{"compound": "GeSi3", "space_group": "P-4m2", "method": "MACE-MPA-0 (machine-learned potential)", "volume [Å³/atom]": 21}
{"compound": "antiperovskite Y₃SnC", "method": "rSCAN", "volume [Å³/atom]": 23}
{"compound": "Mn-Co-Al-In compound MnCo₄Al₂In", "space_group": "Pmmm", "method": "HSE06", "remark": "doubtful", "volume [Å³/atom]": 14}
{"compound": "Mg₂OS", "space_group": "Pmmn", "method": "r²SCAN", "volume [Å³/atom]": 14}
{"compound": "copper aluminum telluride (CuAlTe₂)", "space_group": "I-42d", "method": "r²SCAN", "volume [Å³/atom]": 27}
{"compound": "BaCO3", "space_group": "R32", "measured": "BaCO3 (Pnma): volume 15.23 Å³/atom (diffraction)", "method": "WC", "volume [Å³/atom]": 17}
{"compound": "ordered Sc₀.₆₂₅Ga₀.₃₇₅N", "space_group": "Cmm2", "method": "PET-OMat-S (machine-learned potential)", "volume [Å³/atom]": 11}
{"compound": "C₆H₈N₂O₄", "space_group": "P2₁/c", "measured": "volume 10.07 Å³/atom (296 K, diffraction)", "method": "rVV10", "volume [Å³/atom]": 10}
{"compound": "scandium phosphide (ScP)", "space_group": "P6₃/mmc", "measured": "ScP (Fm-3m): volume 18.74 Å³/atom (diffraction)", "method": "revTPSS", "volume [Å³/atom]": 19}
{"compound": "Ni2MnGa", "space_group": "I4/mmm", "system": "at 5 GPa", "method": "CHGNet 0.3.0 (machine-learned potential)", "remark": "doubtful: it relaxed to a cell whose proportions differ from the given one's by over 8%", "volume [Å³/atom]": 12}
{"compound": "Sn₄SeS₃Te₄", "space_group": "Cm", "method": "r2SCAN+D3(BJ)", "volume [Å³/atom]": 28}
{"compound": "Co-Pt-Pd compound Co₂PtPd", "space_group": "P4/mmm", "system": "[001] axis strained uniaxially by +1%", "method": "r²SCAN", "volume [Å³/atom]": 13}
{"compound": "ordered ScP₀.₂As₀.₈", "space_group": "Immm", "method": "PBEsol", "volume [Å³/atom]": 20}
{"compound": "Pb₃Ge₆C", "space_group": "R3m", "method": "PET-OMAD-S (machine-learned potential)", "volume [Å³/atom]": 22}
{"compound": "scandium gallium aluminum phosphide (ScGa₂Al₄P₇)", "space_group": "Imm2", "method": "PBEsol", "volume [Å³/atom]": 21}
{"compound": "ordered Ru₂Si₀.₅Ge₀.₅", "space_group": "Pmc2₁", "method": "BEEF-vdW", "volume [Å³/atom]": 14}